We ran r2SCAN+D3(BJ) on monoclinic Bi4Sb2Te9 (space group C2/m, no. 12) and found that its formation energy is -0.22 eV/atom.
Measurements on SiO2 (P3221) find a volume of 12.57 Å³/atom (diffraction). When hexagonal silica (SiO2) (space group P6_322, no. 182) is calculated with DFT (PBE), the average volume per atom is 16.3 Å3/atom.
We ran DFT (PBEsol) on a (110)-oriented surface of cubic ZrPtSi (zirconium platinum silicide) (space group F-43m, no. 216) (10.7 Å thick layer) (remark: doubtful: the gap is so narrow that the bands may be crossed or inverted) and found that its computed band gap is 0.11 eV.
We ran MACE-MPA-0 (machine-learned potential) on K4ZnCd3O6 (space group P1) and found that its formation energy is -1.30 eV/atom.
When the L12 Pd3Sn(111) surface (13.8 Å thick layer) is calculated with CHGNet 0.3.0 (machine-learned potential), the surface energy is 0.64 J m⁻².
Experimentally, bulk AgGaS2 (I-42d) has a band gap of 2.64 eV (300 K, direct, absorption). When the tetragonal silver gallium sulfide(110) surface (4.1 Å thick layer) is calculated with HSE06@PBE, the computed minimum direct band gap is 3.718 eV.
When trigonal In3NAs2 (space group P3m1, no. 156) is calculated with DFT (r2SCAN), the electronic DOS in a window of about ±0.4 eV centered on the Fermi energy is 0.098 states/eV per atom.
We ran DFT (r2SCAN) on the (10-10) surface of wurtzite InN (space group P63mc) (9.2 Å film) and found that its surface energy is 1.43 J m⁻².
When cubic MgZnIn4O8 (magnesium zinc indium oxide) (space group F-43m, no. 216) is calculated with HSEsol (remark: doubtful: it includes the strain energy of another functional's geometry), the ΔE_mix vs. Fd-3m MgIn2O4 and Fd-3m ZnIn2O4 is -0.864 meV atom⁻¹.
We ran DFT (PBE) on neutral interstitial H in tetragonal lithium bromide (LiBr) (space group I4/mmm, no. 139) ((001) biaxial strain ε = +2%, 32-atom cell, Br-rich limit) and found that its defect formation enthalpy ΔHf is 2.54 eV.
When the (001) surface of TaC (Fm-3m) is measured, the work function is 4.3 eV ((001) face, experiment quoted from Aizawa). When the (001) surface of rock-salt TaC (space group Fm-3m) (6.7 Å film) is calculated with DFT (r2SCAN), the work function is 3.50 eV.
We ran AM05 on In at the Mg position in rhombohedral MgB2TiO6 (space group R-3, no. 148) (1 in every 4 substituted) and found that its total spin moment ms of the cell is 1 Bohr magnetons and its maximum atom-resolved spin moment is 0.268 Bohr magnetons.
When Au at the Pt position (12-fold site) in tetragonal Pt5HgP (platinum mercury phosphide) (space group P4/mmm, no. 123) (1 in every 20 substituted) is calculated with WC, the electronic DOS in a window of about ±0.4 eV centered on the Fermi energy is 0.414 states/eV per atom.
When the zinc-blende gallium bismuthide(110) surface (11.2 Å thick layer) is calculated with DFT (LDA) (remark: doubtful: it includes the strain energy of another functional's geometry), the surface energy is 0.53 J m⁻².
We ran DFT (PBEsol) on tetragonal ordered AlP0.2As0.8 (space group I-4, no. 82) and found that its S-wave velocity of the polycrystalline material is 3.429 km/s and its θD from the mean sound velocity is 403.1 K.
When a (100)-oriented surface of tetragonal hafnium oxide (HfO2) (space group P4_2/nmc, no. 137) (3.6 Å thick layer) is calculated with HSE06@PBE, the ionization potential is 7.30 eV.
We ran rev-vdW-DF2 on a two-dimensional (2D) nanosheet of alpha-molybdenum trioxide (2L) and found that its conduction-band effective mass is 0.61 mₑ.
We ran HSE06@PBE on a neutral O vacancy (site 2 of 4) in rhombohedral CdInAlO4 (cadmium indium aluminum oxide) (space group R3m, no. 160) (calculated in a cell of 28 atoms) and found that its computed largest gap near EF is 1.414 eV and its computed gap between the highest occupied and lowest unoccupied levels is 0.427 eV.
We ran DFT (r2SCAN) on a neutral Hg interstitial in orthorhombic K-Hg compound KHg2 (space group Imma, no. 74) (calculated in a cell of 24 atoms) and found that its electronic DOS in a window of about ±0.4 eV centered on the Fermi energy is 0.440 states/eV per atom.
When Al2O3 (α, R-3c) is measured, the band gap is 8.8 eV (300 K). We ran r2SCAN+rVV10 on rhombohedral alumina (Al2O3) (space group R-3, no. 148) and found that its computed largest gap near EF is 6.708 eV and its computed gap between the highest occupied and lowest unoccupied levels is 6.708 eV.
We ran DFT (PBE) on a two-dimensional (2D) nanosheet of rhombohedral chromium tribromide (CrBr3) (space group R-3, no. 148) (3L) and found that its electron affinity (EA) is 4.70 eV.
We ran DFT (PBE) on a (010)-oriented surface of orthorhombic TiRuO4 (titanium ruthenium oxide) (space group Cmmm, no. 65) (10.0 Å thick layer) and found that its ⟨dNN⟩ is 1.922 Å, its distance between the top and bottom atomic planes of the slab is 9.205 Å and its shortest interatomic contact is 1.822 Å.
In experiments on Ga0.8Al0.2Sb (alloy, F-43m), the band gap is 0.94 eV (300 K, cast ingot, p-type 8.6e17 to 2.8e18 cm-3, optical). We ran DFT (PBEsol) on the rhombohedral ordered Ga0.8Al0.2Sb(11-20) surface (space group R3m, no. 160) (8.7 Å thick layer) and found that its computed band gap is 0.55 eV.
When a neutral Fe vacancy (next to 4 Fe and 4 Sn) in cubic Fe-Sn compound Fe3Sn (space group Fm-3m, no. 225) (supercell of 32 atoms, under tin-rich conditions) is calculated with PET-OMat-S (machine-learned potential), the defect formation enthalpy ΔHf is 0.15 eV.